Computed values

formula  space group  experiment  functional  cell volume per atom [Å³ per atom]
tetragonal GaCuCl4  I-4  GaCuCl4 (P-42c): volume 24.90 Å³/atom (288 K, diffraction)  HSE06  28.2
triclinic Ir2Sc2La3SrO12  P1  -  r²SCAN  12.9
LiCoSi2O6  C2/c  -  r²SCAN  9.7
rhombohedral WHf2B6  R-3m  -  r²SCAN  9.4
monoclinic AlCo3Si5  C2/c  -  r²SCAN  12.9
V3Cd4C2  R-3m  -  r²SCAN  14.6
AlVMoO7  P-1  AlVMoO7 (Pnma): volume 13.97 Å³/atom (293 K, diffraction)  r²SCAN  13.3
W3Tc7CoSi5  R3m  -  r²SCAN  13.5
orthorhombic Zr18CsSe20  Pmm2  -  r²SCAN  22.0
Ba6La2Al3IrO15  Cmc21  -  r²SCAN  15.7
monoclinic HfZnLa2O6  P2_1/c  -  HSE06  13.3
rhombohedral PaAlPb2O6  R3  -  r²SCAN  13.6
Cs4Na3CaSbTe3  P4/nmm  -  r²SCAN+rVV10  40.4
orthorhombic Mn5As4  Cmc2_1  -  r²SCAN  17.3
Sr5As3O12F apatite  -  volume 15.22 Å³/atom (294 K, diffraction)  r²SCAN  15.3
tetragonal Ga6CdCu2Ti3  P4/mmm  -  r²SCAN+rVV10  14.9
tetragonal CuTa8Se2  P-4m2  -  r²SCAN  17.9
Sr7Bi2Sn23O32  P1  -  HSE06  19.1
KLaTeSe  R3m  -  r²SCAN+rVV10  35.0
monoclinic Ni2Mg3CaH8  P2_1  -  r²SCAN  10.2
orthorhombic Sr3CsGe4  Pmmn  -  r²SCAN  31.4
trigonal LiBaBeO4B  P31c  -  r²SCAN  11.5
LuTiO3  Pnma  -  r²SCAN+U  11.3
monoclinic GaBi5Si6O21  C2  -  B3LYP  13.5